According to GGA-PBE, cubic ordered Ga0.25Al0.75N (space group P-43m, no. 215) (+2% biaxial strain parallel to (001)) has a calculated density of 3.860 g/cc, an average nearest-neighbor distance of 1.926 Å, a shortest center-to-vertex distance in the N coordination polyhedron of 1.918 Å, a longest N bond length in the first coordination shell of 1.980 Å and a lattice strain perpendicular to the (001) planes of -2.185 %.
According to r²SCAN, CaCu5-type LaNi5 (+0.5% biaxial strain parallel to (0001)) has a net magnetization of 0.28 μ_B/atom.
According to PET-MAD-S 1.6 (machine-learned potential), TeMoS6 (space group P4/mmm) has a c11 of 66.42 GPa, a c12 of 80.22 GPa, a c13 of 12.89 GPa, a c33 of 158.3 GPa and a c44 of -4.73 GPa.
According to PBE+U, monoclinic Gd2Ag2Ge3 (space group P2_1/m, no. 11) has a calculated gap between occupied and unoccupied bands at the sampled k-points (may overestimate the band gap, reported as 0 below 0.1 eV) of 0.00 eV.
According to GGA-PBE, monoclinic Ti2CrN3 (space group C2/m, no. 12) has a DOS within ~0.4 eV of E_F of 0.445 states/eV per atom, a spin polarization near the Fermi level of -4.30 % and a maximum local spin moment of 2.240 μ_B.
According to MACE-MPA-0 (machine-learned potential), cubic ordered Sc0.75In0.25N (space group Pm-3m, no. 221) (at p = 15 GPa) has a lowest optical phonon frequency at Γ (imaginary shown as negative) of 171.5 cm^-1.
According to GGA-PBEsol, monoclinic Sr2CaTeO6 (space group C2/m, no. 12) has an average distance from the Ca site to its 6 nearest neighbors of 2.266 Å.
At the GGA-PBE level, alpha-quartz SiO2 (space group P3_221, no. 154) (uniaxial strain ε = -2.4% along [0001]) shows an ε_s of 4.6. In the lab, unstrained SiO2 (α-quartz, P3121) shows a static permittivity of 4.6 (single crystal).
According to GGA-PBEsol, monoclinic Mn3Cd3O8 (space group C2/m, no. 12) (uniaxial strain ε = -0.75% along [010]) has a volume of 11.9 Å^3/atom.
According to GLLB-SC, tetragonal Ba2HfZrO6 (space group P4/mmm, no. 123) (at p = 6 GPa) (remark: doubtful) has a harmonic mean of the directional hole effective masses of 1.446 mₑ.
At the r2SCAN+rVV10 level, Al2B4N5Sb (space group Cm) (remark: doubtful: the cells may differ in a second way, such as a distortion that only some of them made, so their differences needn't come from the stated change) shows an average distance from the Sb site to its 3 nearest neighbors of 2.271 Å.
According to GGA-PBEsol, tetragonal TaCo7 (space group P4/mmm, no. 123) (remark: doubtful) has a net magnetization of 1.09 μ_B/atom.
According to PBE0@PBE, cubic ordered Sn0.25Si0.75C (space group P-43m, no. 215) (-1% biaxial strain parallel to (111)) has a calculated band gap of 3.12 eV.
According to PBE0@PBE, beta-Mg2P2O7 (+1.6% biaxial strain parallel to (001), zero out-of-plane strain) has a calculated band gap of 7.97 eV.
According to LAK, hexagonal Pt2Ge (space group P6_3/mmc, no. 194) has a DOS within ~0.2 eV of E_F of 0.461 states/eV per atom.
According to SevenNet-0 (machine-learned potential), monoclinic ordered In0.5Al1.5O3 (space group Cm, no. 8) has a lowest optical phonon frequency at Γ (imaginary shown as negative) of 116.0 cm^-1.
At the GGA-PBEsol level, HfVO4 (space group Pc) shows a volume of 10.4 Å^3/atom.
According to GGA-PBEsol, cubic WCo (space group Pm-3m, no. 221) has a calculated density of 15.48 g/cc, an average nearest-neighbor distance of 2.567 Å, a unit-cell parameter a of 2.964 Å and an average distance from the W site to its 8 nearest neighbors of 2.567 Å.
At the RPBE level, B1 LaSb shows a volume of 36.0 Å^3/atom. In the lab, it shows a volume of 34.17 Å³/atom (diffraction).
According to GGA-PBEsol, Cd2OS (space group P3m1) has a volume of 20.3 Å^3/atom.
At the LAK level, tetragonal Sn2BiTaO6 (space group I4/m, no. 87) (remark: doubtful: it includes the strain energy of another functional's geometry) shows a formation enthalpy of -1.77 eV atom⁻¹.
According to MACE-MPA-0 (machine-learned potential), C40 TaSi2 (space group P6422) (-0.75% biaxial strain in the (11-20) plane) has a volume of 14.3 Å^3/atom. Experiment gives unstrained TaSi2 (P6422) a volume of 14.47 Å³/atom (diffraction).
At the GGA-PBE level, tetragonal ordered Cd0.5Hg0.5Se (space group P-4m2, no. 115) (-4.5% biaxial strain parallel to (001)) shows a lattice strain perpendicular to the (001) planes of 6.200 %.
According to LDA, cubic MgFeGa4O8 (space group F-43m, no. 216) (at p = 9 GPa) has a maximum local spin moment of 3.403 μ_B.
According to LAK, monoclinic Mg2SnGeO6 (space group Cm, no. 8) has a calculated minimum vertical band gap of 1.233 eV.
At the LDA (VWN) level, TiNbCN (space group P3m1) shows a DOS within ~0.2 eV of E_F of 0.736 states/eV per atom and a Fermi velocity averaged over the Fermi surface of 2.472 10⁵ m/s.
At the GGA-PBE level, hexagonal CsBa2AsBr2 (space group P-6m2, no. 187) (remark: doubtful) shows an ε_s of 12.7.
According to GGA-PBEsol, Ag2PdBr4 (space group P4/mmm) has a volume of 24.8 Å^3/atom.
According to rev-vdW-DF2, hexagonal WNbS4 (space group P-6m2, no. 187) has a calculated density of 6.035 g/cc, an average nearest-neighbor distance of 2.445 Å, a unit-cell parameter a of 3.243 Å, a lattice parameter c of 12.23 Å and an average distance from the Nb site to its 6 nearest neighbors of 2.460 Å.
At the GLLB-SC level, orthorhombic ordered Mg0.75Zn0.25F2 (space group Pmmm, no. 47) shows an electron effective mass of 0.74 mₑ.
According to GGA-PBE, K7VSb4 (space group Pmn21) has a volume of 38.8 Å^3/atom.
According to GGA-PBE, a 2D form of AlIn4GaTe3Se3 (in-plane strain: -1.5%, biaxial) (remark: doubtful) has a valence band maximum below the vacuum level of 5.52 eV.